We ran r²SCANh on Ag3Al2Te4I (space group P1) and found that its enthalpy of formation is -0.45 eV atom⁻¹.
We ran r²SCAN on GdLuCu<sub>2</sub>Ge<sub>2</sub> (space group P3m1, trigonal) and found that its enthalpy of formation is -0.71 eV atom⁻¹.
We ran r²SCAN on Li2OsO3 (space group C2/m) and found that its enthalpy of formation is -1.64 eV atom⁻¹.
When Na<sub>3</sub>CuC<sub>4</sub> (space group I-4m2, tetragonal) is calculated with r²SCAN, the enthalpy of formation is 0.24 eV atom⁻¹.
When CoFe3O6 (space group Cm) is calculated with r²SCAN, the enthalpy of formation is -1.53 eV atom⁻¹.
We ran r²SCAN+D4 on P<sub>2</sub>O<sub>2</sub>Cl<sub>2</sub>F<sub>2</sub> (space group P-1, triclinic) and found that its enthalpy of formation is -1.84 eV atom⁻¹.
When NaFe(SeO<sub>4</sub>)<sub>2</sub> (space group C2/m, monoclinic) is calculated with r²SCAN, the enthalpy of formation is -1.11 eV atom⁻¹.
We ran r²SCAN on KNaTl<sub>2</sub>Te<sub>4</sub> (space group I422, tetragonal) and found that its enthalpy of formation is -0.59 eV atom⁻¹.
We ran r²SCAN on CeAuSb<sub>2</sub> (space group P4/nmm, tetragonal) and found that its enthalpy of formation is -0.81 eV atom⁻¹.
When CoPd2 (space group Immm) is calculated with r²SCAN, the enthalpy of formation is 0.01 eV atom⁻¹.
When K<sub>2</sub>GeI<sub>6</sub> (space group P4/mnc, tetragonal) is calculated with r²SCAN+rVV10, the enthalpy of formation is -0.84 eV atom⁻¹.
When LiCoAlF6 (space group R3) is calculated with r²SCAN+U, the enthalpy of formation is -3.20 eV atom⁻¹.
We ran r²SCAN on Li<sub>2</sub>CuHfO<sub>4</sub> (space group Imm2, orthorhombic) and found that its enthalpy of formation is -2.39 eV atom⁻¹.
We ran r²SCAN+U+rVV10 on Tl8Co3Cl14 (space group C2/m) and found that its enthalpy of formation is -1.10 eV atom⁻¹.
We ran PBE on cubic CaSiO3 perovskite (space group Pm-3m) and found that its enthalpy of formation is -2.77 eV atom⁻¹. Measurements on CaSiO3 (phase not stated) find a formation enthalpy of -1634.9 kJ/mol (single crystal, 298 K).
When TlGa4AsP4 (space group R3m) is calculated with r²SCAN+rVV10, the enthalpy of formation is -0.32 eV atom⁻¹.
We ran r²SCAN on NbCo<sub>3</sub>Rh<sub>4</sub> (space group P4/mmm, tetragonal) and found that its enthalpy of formation is -0.18 eV atom⁻¹.
We ran r²SCAN+rVV10 on CsRbPd<sub>2</sub>F<sub>6</sub> (space group Fm-3m, cubic) and found that its enthalpy of formation is -2.18 eV atom⁻¹.
We ran r²SCAN on Gd<sub>3</sub>Al<sub>2</sub>CN<sub>3</sub> (space group R3m, rhombohedral) and found that its enthalpy of formation is -1.13 eV atom⁻¹.
When Ba(OH)F·H<sub>2</sub>O (space group Cm, monoclinic) is calculated with r²SCAN+rVV10, the enthalpy of formation is -2.01 eV atom⁻¹.
When bismuth tellurium bromide (BiTeBr) (space group P3m1, trigonal) is calculated with optB86b-vdW, the enthalpy of formation is -0.48 eV atom⁻¹. As measured, it has a formation enthalpy of -127.2 kJ/mol (298 K, from decomposition vapour pressure data).
We ran r²SCAN on YPt<sub>2</sub>B (space group P6<sub>2</sub>22, hexagonal) and found that its enthalpy of formation is -1.10 eV atom⁻¹.
We ran r²SCAN on anhydrous calcium sulfate (CaSO<sub>4</sub>) (space group P6<sub>4</sub>22, hexagonal) and found that its enthalpy of formation is -2.38 eV atom⁻¹. In the lab, CaSO4 (P6422) shows a formation enthalpy of -339.4 kcal/mol (β, soluble).
We ran r²SCAN+U on MgNiTeO6 (space group P-31c) and found that its enthalpy of formation is -1.49 eV atom⁻¹.